Formula; Space group; System; Functional; Remark; Result; experiment
Na2H4ScO4Cl; P4/nmm; -; MACE-MPA-0+D3(BJ) (machine-learned potential); -; volume 13.3 Å³ per atom; -
Ru2AgCu5; P3m1; [0001] axis strained by +3%, remaining dimensions unchanged; DFT-r2SCAN; -; "density of states within about 0.2 eV of the Fermi level 0.746 states/eV per atom; energy relative to the unstrained cell 8.882 meV/atom; uniaxial stress, positive in tension 7.296 GPa"; -
MgRh4Al3; Cmmm; +1.5% (001) biaxial strain; PET-OMAD-S (machine-learned potential); -; "energy relative to the unstrained cell 5.844 meV/atom; mean in-plane stress, positive in tension 4.593 GPa"; -
FeH3; Pm-3m; -; PBEsol+DMFT; -; "largest lasting moment of a d shell in the paramagnet 0.470 μB; largest instantaneous moment of a d shell 1.729 μB; mass enhancement of the quasiparticles 1.616"; -
ordered Hf0.5Zr0.5Se1.75Te0.25; Pm; under uniaxial strain of -0.75% in the [100] direction; r2SCAN+D3(BJ); doubtful: the gap is so narrow that the bands may be crossed or inverted; calculated smallest direct gap 0.171 eV; -
ordered RhSbSe0.25S0.75; R3; -; DFT-HSE06; -; formation energy -0.79 eV per atom; -
V3Hf4Ga; Pmmm; -; DFT-r2SCAN; doubtful; volume 18.6 Å³ per atom; -
NiPt3O8; P-3m1; +0.75% (0001) biaxial strain; r2SCAN+rVV10; -; volume 11.1 Å³ per atom; -
C6Al2Cl10N2S4; P-1; external pressure of 2 GPa; r2SCAN+D3(BJ); -; lowest optical phonon at the zone centre (negative if imaginary) 36.24 cm⁻¹; -
Ba3FeSb2O6; P-3m1; -; rMS-RPBEl; doubtful: it includes the strain energy of another functional's geometry; formation energy -1.70 eV per atom; -
MgCdHgS3; C222; -; PET-OMat-S (machine-learned potential); -; volume 25.3 Å³ per atom; -
NaNiTl2F6; I4/mmm; -; DFT-r2SCAN; -; "density 6.909 g/cm³; mean distance to the nearest neighbour 2.126 Å; lattice constant a 5.820 Å; lattice constant c 8.578 Å; mean distance from the Ni site to its 6 nearest neighbours 1.889 Å"; -
CaWF6; Fm-3m; -; DFT (LDA); -; volume 17.7 Å³ per atom; -
ordered In0.5Ga0.5P; P3m1; -; DFT (LDA); without LO-TO splitting; highest zone-center phonon 362 cm⁻¹; In0.5Ga0.5P (alloy, F-43m): highest zone-centre phonon 372 cm⁻¹ (infrared transmission)
ordered Ba0.5Sr0.5Al2O4; P1; -; DFT-r2SCAN; doubtful; hole mass (harmonic mean over directions) 9.266 m_e; -
Ta11Cr; Cmmm; external pressure of 8 GPa; DFT-PBEsol; -; density of states within about 0.4 eV of the Fermi level 1.208 states/eV per atom; -